Computed values

SevenNet-0 (machine-learned potential) predicts that BaNiSb2V (space group I-4m2) (remark: without LO-TO splitting) has a highest zone-center phonon of 199 cm⁻¹.
HSE06 predicts that AsGe2P2SbZn2 (space group P1) (+2.4% (001) biaxial strain, out-of-plane dimension fixed) (remark: without LO-TO splitting) has a highest zone-center phonon of 354 cm⁻¹.
PBEsol predicts that Zr2Ta2C3Si (space group Imm2) (remark: without LO-TO splitting) has a highest zone-center phonon of 656 cm⁻¹.
r2SCAN predicts that Al2RhSrZn (space group I4mm) (remark: without LO-TO splitting) has a highest zone-center phonon of 302 cm⁻¹.
rVV10 gives CH4 (methane) (space group I-43m) (under 0.5 GPa) (remark: without LO-TO splitting) a highest zone-center phonon of 3074 cm⁻¹.
r2SCAN predicts that In3Ga2As4Sb (space group R3m) (remark: without LO-TO splitting) has a highest zone-center phonon of 250 cm⁻¹.
PET-OMAD-S (machine-learned potential) gives MgPdSn (space group F-43m) (remark: without LO-TO splitting) a highest zone-center phonon of 227 cm⁻¹.
MACE-MPA-0 (machine-learned potential) predicts that CdHg2SnTe4 (space group I-4) (remark: without LO-TO splitting) has a highest zone-center phonon of 116 cm⁻¹.
HSE06 gives GaHgS2 (space group I4/mcm) (in the InGaS2 lattice) (remark: without LO-TO splitting) a highest zone-center phonon of 354 cm⁻¹.
PET-OMAD-S (machine-learned potential) predicts that Al3PAsSb (space group P3m1) (remark: without LO-TO splitting) has a highest zone-center phonon of 430 cm⁻¹.
r2SCAN gives GaKTe2 (space group I-42d) (remark: without LO-TO splitting) a highest zone-center phonon of 212 cm⁻¹.
HISS gives Co3IrNb2 (space group R-3m) (remark: without LO-TO splitting) a highest zone-center phonon of 387 cm⁻¹.
r2SCAN predicts that Ti2PdNi3Al2 (space group P-4m2) (+1.5% shear strain between [001] and [100]) (remark: without LO-TO splitting) has a highest zone-center phonon of 351 cm⁻¹.
PBEsol gives gamma′-tetracobalt nitride ((111) biaxial strain, ε = +1.5%) (remark: without LO-TO splitting) a highest zone-center phonon of 636 cm⁻¹.
MACE-MPA-0+D3(BJ) (machine-learned potential) gives AsGa3InP3 (space group Amm2) (uniaxially strained by +1% along [001], zero transverse strain) (remark: without LO-TO splitting) a highest zone-center phonon of 358 cm⁻¹.
PET-OMAD-S (machine-learned potential) gives AgSnSb (space group F-43m) (remark: without LO-TO splitting) a highest zone-center phonon of 105 cm⁻¹.
PET-OMat-S (machine-learned potential) gives CaPtSiGe2 (space group I4mm) (+2.4% biaxial strain in the (110) plane) (remark: without LO-TO splitting) a highest zone-center phonon of 359 cm⁻¹.
CHGNet 0.3.0 (machine-learned potential) predicts that GaV (space group Cmcm) ((001) biaxial strain, ε = +0.75%) (remark: without LO-TO splitting) has a highest zone-center phonon of 228 cm⁻¹.
r2SCAN predicts that Hg4S5Zn (space group I-4m2) (in the Cd4ZnS5 lattice) (remark: without LO-TO splitting) has a highest zone-center phonon of 290 cm⁻¹.
PBEsol gives Cd3HgSTe3 (space group R3m) (remark: without LO-TO splitting) a highest zone-center phonon of 261 cm⁻¹.
r2SCAN predicts that NbRh (space group Pm-3m) (remark: without LO-TO splitting) has a highest zone-center phonon of 45 cm⁻¹.
HSE06 gives O8Ta2W (space group Cm) ((001) biaxial strain, ε = +0.75%) (remark: without LO-TO splitting) a highest zone-center phonon of 987 cm⁻¹.
r2SCAN gives InLaNa2Te4 (space group P2/m) (remark: without LO-TO splitting) a highest zone-center phonon of 165 cm⁻¹.
HSE06+D3(BJ) predicts that InSb (indium monoantimonide) (space group P4/nmm) (remark: without LO-TO splitting) has a highest zone-center phonon of 163 cm⁻¹. As measured, InSb (F-43m) has a highest zone-centre phonon of 184.8 cm⁻¹.